Q: What does PW91 give for PtIrCo [P3m1, No. 156] (remark: not the ground state)?
A: The magnetic moment is 0.60 μB/atom.

Q: What does rev-vdW-DF2 give for a sheet of GeSb2STe3 (two layers, turned 180°, Te over Te)?
A: The unit cell dimension a is 4.152 angstrom, the average nearest-neighbor distance is 2.909 angstrom, the distance between the outermost atomic planes is 25.17 angstrom and the centre-to-centre interlayer spacing is 14.53 angstrom.

Task: estimate the LDA result for AlAs (aluminum arsenide).
Answer: V/N 22.3 Å3/atom
Experiment gives it a volume of 22.67 Å³/atom (diffraction).

Task: estimate the optB88-vdW result for a two-dimensional structure of Sb₂Se₃ (antimony(III) selenide) (two layers, turned 180°, Se over Se).
Answer: ionisation energy 5.58 eV